Computed values

Compound  Symmetry  System  Functional  Remark  Result  measured
NaFeO6I  P312  at 5 GPa  HSE  -  max. atomic spin moment ms 1.938 Bohr magnetons; 50th-percentile optical transition energy 8.200 eV  -
Co₂Fe₂Mn₃  R3m  -  r2SCAN+rVV10  doubtful: it includes the strain energy of another functional's geometry  ΔEf 0.49 eV/atom  -
AlCoNa₂O₄  P2/m  -  r²SCAN  -  V/N 9.3 Å³/atom  -
C₁₈H₁₀Cl₂N₂O₄  P2₁/c  -  r2SCAN+D3(BJ)  -  lowest zone-centre optic mode frequency (negative when imaginary) 30.40 cm^-1  -
CdGeK₂O₄  I4̄  -  rMGGAC  doubtful  directionally averaged hole effective mass (harmonic mean) 5.524 m_e  -
AgAl₂S₄  P4̄2m  +1.5% biaxial strain in the (001) plane, other dimensions held  r2SCAN+D3(BJ)-ATM  -  N(E) within ~0.2 eV of EF 0.651 states/eV per atom; ΔE vs. the undeformed cell 3.780 meV atom⁻¹; average in-plane stress (σxx + σyy)/2 (tensile > 0) 1.710 GPa  -
BInN₂  R3m  -  SCAN  -  calculated band gap 1.13 eV  -
Al₄CoCuNi₂  P4mm  -  HSE  -  calculated band gap 0.00 eV  -
BGa₄P₅  R3m  at 3 GPa  r²SCAN  -  electron effective mass m* 0.24 m_e  -
I₆K₂Pt  P4/mnc  -  GGA-PBEsol  -  V/N 36.3 Å³/atom  volume = 37.90 Å³/atom (diffraction)
AuF₆Ru  P3̄1c  -  HSE  -  max. atomic spin moment ms 1.845 Bohr magnetons  -
Fe₂HfSn₃  Cmmm  -  PET-OMat-S (machine-learned potential)  without LO-TO splitting  maximum zone-center phonon frequency (no LO-TO splitting) 215 cm^-1  -